Sr2InTaO6 (C2/m), under biaxial strain of +3% in the (100) plane
functional: DFT (PBEsol)
volume per atom: 13.9 Å³ per atom
expt.: unstrained Sr2InTaO6 (C2/m): volume = 13.61 Å³/atom (diffraction)

Ge3N2O3 (Cmc21)
functional: DFT (PBEsol)
density: 5.622 g/cc
nearest-neighbor distance averaged over all atoms: 1.867 angstrom
unit cell dimension a: 3.557 angstrom
unit-cell edge length b: 9.804 angstrom
c lattice constant: 9.958 angstrom
average distance from the Ge site to its 6 nearest neighbors: 1.987 angstrom

BN, 2D sheet
functional: DFT (PBE)
electron affinity: 1.16 eV

MgNi3O4 (R-3m), at 6 GPa
functional: DFT (PBEsol)
largest single-site spin moment (m_max): 1.231 μB

Ruddlesden-Popper Ba2ZrS4, under biaxial strain of -1% in the (001) plane
functional: PET-OMAD-S (machine-learned potential)
volume per atom: 26.7 Å³ per atom

AlGa2P3 (I-4m2), +3% biaxial strain in the (001) plane
functional: DFT (PBEsol)
hole conductivity effective mass (directional harmonic mean): 0.242 m0
strain energy per atom: 14.25 meV per atom
direction-averaged in-plane stress σip (positive for tension): 3.705 GPa

MnPBr (Pca21), spins ferromagnetic
functional: HSEsol
largest single-site spin moment (m_max): 1.383 μB

Y3Mn6Pb5 (Immm)
functional: DFT (PBE)
net magnetic moment μ: 1.11 Bohr magnetons per atom

cubic Laves phase LaAl2 (Fd-3m)
functional: PET-MAD-S 1.6 (machine-learned potential)
lowest q = 0 optical phonon frequency ν_opt (minus sign if imaginary): 84.12 1/cm

Cu2MgMn3O8 (R-3m)
functional: rSCAN
net magnetic moment μ: 0.64 Bohr magnetons per atom
expt.: CuMg0.5Mn1.5O4 (alloy, spinel, Fd-3m): saturation moment per atom = 0.546 μB (4.2 K, treated at 700 C in N2, cooled very slowly)

WMo2N3 (Cmc21), at 2.5 GPa
functional: r2SCAN meta-GGA
volume per atom: 10.0 Å³ per atom

HfZr5N6 (P-6m2), under biaxial strain of +1.2% in the (11-20) plane
functional: PET-OMat-S (machine-learned potential)
volume per atom: 12.3 Å³ per atom